When VTaO4 (space group I41md) is calculated with LC-ωPBE, the calculated largest spacing between adjacent energy levels near the Fermi level is 8.558 eV, the calculated energy of the lowest unoccupied state relative to the highest occupied state is 8.558 eV and the largest local magnetic moment (spin contribution) is 1.649 Bohr magnetons.

We ran HSE06 on a neutral zinc antisite on the beryllium site (site 3 of 5) in Be5Zn5S8Te2 (space group Cm) (40-atom cell) and found that its calculated largest spacing between adjacent energy levels near the Fermi level is 1.936 eV and its calculated energy of the lowest unoccupied state relative to the highest occupied state is 1.936 eV.

We ran HSE03 on neutral interstitial silver in hexagonal perovskite Ba3LaRu2O9 (30-atom cell) (remark: doubtful: the run may have ended in a false, metastable or unconverged electronic or spin state) and found that its calculated largest spacing between adjacent energy levels near the Fermi level is 0.596 eV and its calculated energy of the lowest unoccupied state relative to the highest occupied state is 0.000 eV.

When a neutral aluminum-site vacancy (site 3 of 3) in Ga4Al3P3As4 (space group Imm2) (28-atom cell) is calculated with r2SCAN, the calculated largest spacing between adjacent energy levels near the Fermi level is 1.288 eV and the calculated energy of the lowest unoccupied state relative to the highest occupied state is 0.000 eV.

We ran PBEsol on CuH (space group P6_3mc) and found that its calculated largest spacing between adjacent energy levels near the Fermi level is 0.584 eV and its calculated energy of the lowest unoccupied state relative to the highest occupied state is 0.584 eV.

When Hf substituting for Zr in SrZrP2O8 (space group P-1) (1 in 4) is calculated with vdW-DF3-opt2 (remark: doubtful: the cell isn't fully relaxed), the calculated largest spacing between adjacent energy levels near the Fermi level is 4.365 eV and the calculated energy of the lowest unoccupied state relative to the highest occupied state is 4.365 eV.

When a neutral silicon-site vacancy in K2SiAs2 (space group Ibam) (30-atom cell) is calculated with r2SCAN+D3(BJ), the calculated largest spacing between adjacent energy levels near the Fermi level is 0.580 eV and the calculated energy of the lowest unoccupied state relative to the highest occupied state is 0.580 eV.

We ran PBEsol on Bi substituting for Y (site 2 of 2) in Y2ZnO4 (space group C2/m) (1 in 8) and found that its calculated largest spacing between adjacent energy levels near the Fermi level is 2.801 eV and its calculated energy of the lowest unoccupied state relative to the highest occupied state is 2.801 eV.

We ran vdW-DF3-opt1 on BaLaCuS2Se (space group Cmcm) and found that its calculated largest spacing between adjacent energy levels near the Fermi level is 1.267 eV and its calculated energy of the lowest unoccupied state relative to the highest occupied state is 1.267 eV.

As measured, undoped Bi2Te3 (rhombohedral tetradymite, R-3m) has a band gap of 0.15 eV (spectroscopy). When Se substituting for Bi in rhombohedral Bi2Te3 (space group R-3m) (12.5% Se) is calculated with optB88-vdW, the calculated largest spacing between adjacent energy levels near the Fermi level is 0.303 eV and the calculated energy of the lowest unoccupied state relative to the highest occupied state is 0.000 eV.

We ran HISS on Si5GeSn4 (space group C2) and found that its calculated largest spacing between adjacent energy levels near the Fermi level is 0.780 eV and its calculated energy of the lowest unoccupied state relative to the highest occupied state is 0.780 eV.

We ran r2SCAN on bismuth-site germanium (8-fold site) in BaCaZnBi2 (space group Cmc2_1) (1 in 12) and found that its calculated largest spacing between adjacent energy levels near the Fermi level is 0.268 eV and its calculated energy of the lowest unoccupied state relative to the highest occupied state is 0.000 eV.